DFT-PBE predicts that tetragonal NbRuAl2 (I-4m2, #119) has a cell volume per atom of 15 Å^3/atom.
GFN1-xTB (tight binding) gives trigonal NbMoS3Se (P3m1, #156) (remark: doubtful: it relaxed to a cell whose proportions differ from the given one's by over 8%) a cell volume per atom of 17 Å^3/atom.
MACE-MPA-0 (machine-learned potential) predicts that rhombohedral EuZnS2 (R-3m, #166) has a cell volume per atom of 21 Å^3/atom.
PBE+D3(BJ) gives Ga2SbBi (P4mm) a cell volume per atom of 25 Å^3/atom.
PBE+D3(BJ) predicts that orthorhombic SrCa3Zn2As4 (Amm2, #38) has a cell volume per atom of 28 Å^3/atom.
DFT-PBE predicts that trigonal In5BN6 (P3m1, #156) has a cell volume per atom of 15 Å^3/atom.
DFT-PBE gives tetragonal KLaSn2O6 (P4/mmm, #123) a cell volume per atom of 14 Å^3/atom.
PET-OMAD-S (machine-learned potential) gives zinc-blende barium sulfide a cell volume per atom of 42 Å^3/atom. In the lab, BaS (Fm-3m) shows a volume of 32.58 Å³/atom (diffraction).
DFT-PBEsol predicts that monoclinic SrZn2N2 (P2/m, #10) has a cell volume per atom of 15 Å^3/atom.
DFT-PBEsol predicts that TaNb2SbO10 (Pm) has a cell volume per atom of 14 Å^3/atom.
DFT-PBE gives TbLa2Mn9Pb6 (P6/mmm) a cell volume per atom of 22 Å^3/atom.
DFT (LDA) predicts that tetragonal Hf2Ge2SeS (P4mm, #99) has a cell volume per atom of 17 Å^3/atom.
DFT-PBEsol gives orthorhombic Au3In5Sn3Sb (Amm2, #38) a cell volume per atom of 26 Å^3/atom.
PET-OMAD-S (machine-learned potential) gives trigonal ScAlN2 (P3m1, #156) ((0001) in-plane biaxial strain of +3%) a cell volume per atom of 12 Å^3/atom.
DFT-PBE predicts that monoclinic SnZn2O3 (C2, #5) has a cell volume per atom of 15 Å^3/atom.
DFT-PBE gives rhombohedral CdZnSeTe (R3m, #160) a cell volume per atom of 24 Å^3/atom.
DFT-PBEsol gives monoclinic zirconia a cell volume per atom of 12 Å^3/atom. Measurements on it find a volume of 11.72 Å³/atom (diffraction).
DFT-r2SCAN predicts that ReO3-type aluminum fluoride (relaxed from the R32 structure) has a cell volume per atom of 12 Å^3/atom. When AlF3 (R-3c) is measured, the volume is 10.90 Å³/atom (diffraction).
SevenNet-l3i5 (machine-learned potential) gives monoclinic Si2CO6 (C2, #5) (P = 4 GPa) a cell volume per atom of 10 Å^3/atom.
MS2 predicts that Co3Ni2Si10 (Immm) (+2.4% uniaxial strain along [100]) has a cell volume per atom of 13 Å^3/atom.
PET-OMat-S (machine-learned potential) predicts that rhombohedral Y2CN (R-3m, #166) has a cell volume per atom of 16 Å^3/atom.
SevenNet-0 (machine-learned potential) predicts that chalcopyrite copper gallium diselenide (P = 2 GPa) has a cell volume per atom of 22 Å^3/atom. Experimentally, CuGaSe2 (I-42d) at ambient pressure has a volume of 21.76 Å³/atom (293 K, diffraction).
PBE+D3(BJ) gives trigonal MgI2O6 (P3, #143) a cell volume per atom of 14 Å^3/atom.
PBE+U gives KCoSi3O8 (P-1) a cell volume per atom of 15 Å^3/atom.
DFT-PBEsol gives monoclinic HfTiN2 (C2/m, #12) (atomic ordering with R-3m symmetry) a cell volume per atom of 10 Å^3/atom.
MACE-MPA-0 (machine-learned potential) predicts that tetragonal zinc aluminate (I4/mmm, #139) has a cell volume per atom of 11 Å^3/atom. When ZnAl2O4 (Fd-3m) is measured, the volume is 9.44 Å³/atom (diffraction).
SevenNet-0 (machine-learned potential) predicts that tetragonal Ag2Cu2Al (I4mm, #107) ((001) in-plane biaxial strain of -1.6%) has a cell volume per atom of 15 Å^3/atom.
GFN1-xTB (tight binding) predicts that monoclinic Si5C3Ge2 (Cm, #8) (+3.6% uniaxial strain parallel to [001]) (remark: doubtful: this method may have relaxed the cell to another structure than the given one) has a cell volume per atom of 16 Å^3/atom.
DFT-PBEsol gives Cu3Au-type PtCu3 a cell volume per atom of 12 Å^3/atom.
DFT-PBE gives B20 CoGe (P213) a cell volume per atom of 12 Å^3/atom.
DFT-PBEsol gives monoclinic NbNiGe2Si2 (C2, #5) a cell volume per atom of 15 Å^3/atom.
DFT-r2SCAN predicts that Ge3SnS2Te2 (P4/mmm) has a cell volume per atom of 25 Å^3/atom.